Within DFT (PBE), Ba1 Ca1 Hf1 O6 Ti1 (space group F-43m) (with the lattice vectors of BaSrHfTiO<sub>6</sub>) is found to have an avg. NN distance r<sub>NN</sub> of 2.179 angstrom and a mean distance d<sub>avg</sub> of the 12 nearest atoms from the Ca site of 2.884 angstrom. Cr1 F7 Hf1 (space group P2<sub>1</sub>) was studied in PBE+U, where its highest spin magnetic moment among all atomic sites equals 2.910 Bohr magnetons. tetragonal K2SnBr6 (space group P4/mnc) (-1.2% biaxial strain in the (001) plane) was studied in DFT (PBE), where its strain perpendicular to the (001) plane equals 1.130 %. Within HSE06@PBE, C3Si (space group P-4m2) is found to have a computed band gap of 2.37 eV. Bi1 Ga3 N4 (space group Pm) was studied in DFT (PBE), where its mean distance d<sub>avg</sub> of the 4 nearest atoms from the Bi site equals 2.340 angstrom. Mo1 Re1 (space group P3m1) (at 16 gigapascals) was studied in r2SCAN meta-GGA, where its computed band gap equals 0.00 eV. In the lab, Mo1 Re1 (phase not stated) at ambient pressure shows a band gap of 0 eV (a metal, no gap). Within PET-OMat-S (machine-learned potential), Co2 Ta1 (space group Fd-3m) is found to have a V/N of 12.6 Å³ per atom. In the lab, it shows a volume of 12.59 Å³/atom (diffraction). As2 P1 Tl1 Zn3 (space group P-6m2) (+1% biaxial strain parallel to (0001), zero out-of-plane strain) was studied in r2SCAN meta-GGA, where its avg. NN distance r<sub>NN</sub> equals 2.521 angstrom, its shortest bond length from P to its first coordination sphere equals 2.305 angstrom and its longest P bond length in the first coordination shell equals 2.421 angstrom. Ge2 S1 Se3 Sn2 (space group Pm) was studied in rev-vdW-DF2, where its length of lattice vector a equals 4.423 angstrom, its cell parameter along the b axis equals 3.986 angstrom, its unit cell dimension c equals 11.21 angstrom, its density equals 5.478 g cm⁻³, its avg. NN distance r<sub>NN</sub> equals 2.641 angstrom and its conventional unit cell angle β equals 90.26 degrees. Mo1 S4 W1 (space group P-6m2) was studied in PBE+D3(BJ), where its formation energy per atom equals -0.98 eV atom⁻¹. hexagonal CdTe was studied in DFT (PBE), where its V/N equals 35.9 Å³ per atom. Measurements on CdTe (F-43m) find a volume of 34.01 Å³/atom (diffraction). Re1 S3 Se1 Ti1 (space group P3m1) was studied in rev-vdW-DF2, where its computed band gap equals 0.00 eV. Within DFT (PBEsol), C2 Nb1 Ta1 (space group Pmm2) (remark: without LO-TO splitting) is found to have a highest phonon wavenumber at q = 0 (without LO–TO splitting) of 571 1/cm. In2Ga2P3Sb (space group P3m1) was studied in DFT-LDA (remark: doubtful: it includes the strain energy of another functional's geometry), where its formation energy per atom equals -0.14 eV atom⁻¹. Within r2SCAN meta-GGA, Ba2 Mn1 O6 Ti1 (space group Fm-3m) (remark: not the ground state; doubtful: it includes the strain energy of another functional's geometry) is found to have a formation energy per atom of -2.98 eV atom⁻¹. Ag1 Cu1 (space group P4/mmm) (uniaxial [001] strain of +3%, laterally clamped) was studied in r2SCAN meta-GGA, where its N(E) within ~0.2 eV of E<sub>F</sub> equals 0.276 states/eV per atom and its average Fermi velocity equals 10.44 10⁵ m/s.